* MgZnAl4S8 (F-43m): DFT-PBEsol (remark: doubtful) harmonic average of the effective mass of holes over crystal directions 0.695 mₑ
* InGa2P2As (P3m1), at 4 GPa: GW (G0W0@PBE) calculated minimum direct band gap 0.913 eV
* Mo4SSe7 (Pm): rev-vdW-DF2 (remark: doubtful) average electron effective mass 0.57 mₑ
* TaNbAsP (Pmm2), +0.75% biaxial strain in the (001) plane: DFT-r2SCAN volume per atom 16.8 Å³ per atom
* tin tantalum sulfide (SnTaS4) (P3m1): PBE+D3(BJ) ΔEf -0.79 eV atom⁻¹
* PdPtSn2 intermetallic (Pmn2_1): DFT-PBE calculated band gap Eg 0.00 eV
* ordered VW0.5Mo0.5Se4 (P-6m2), on the lattice of V2WMoS8: DFT-PBE total magnetic moment per atom 0.11 μB/atom
* titanium aluminium carbide 312 MAX phase: DFT-r2SCAN mean density of states in a window of roughly ±0.4 eV centred on EF 0.298 states/eV per atom, polycrystalline shear modulus in the Voigt-Reuss-Hill approximation 138.7 GPa, Hill Young's modulus EH 326.5 GPa, elastic tensor component C11 379.2 GPa, elastic tensor component C12 80.09 GPa, elastic tensor component C13 70.88 GPa; vs experiment: shear modulus 124 GPa, Young's modulus 297 GPa
* LiVNbO4 (P4322): DFT-r2SCAN (remark: not the ground state; doubtful: it includes the strain energy of another functional's geometry) ΔEf -2.59 eV atom⁻¹
* NiAs-type molybdenum mononitride, +1.5% uniaxial strain along [1-100]: DFT-r2SCAN mean density of states in a window of roughly ±0.2 eV centred on EF 0.444 states/eV per atom, mean Fermi velocity ⟨vF⟩ 7.242 10⁵ m/s
* Ni (Fm-3m): ADP (force field) volume per atom 10.9 Å³ per atom; vs experiment: volume 10.94 Å³/atom (diffraction)
* gold bismuth oxide (AuBiO2) (P4mm): LDA (VWN) electronic DOS g(EF) 0.288 states/eV per atom, mean Fermi velocity ⟨vF⟩ 6.109 10⁵ m/s